Simulation summary

Measurements on NaNbO3 (R-3) find a volume of 12.83 Å³/atom (diffraction). GGA-PBEsol gives ilmenite-type NaNbO₃ (#148) a mean atomic volume of 12.8 Å³ per atom.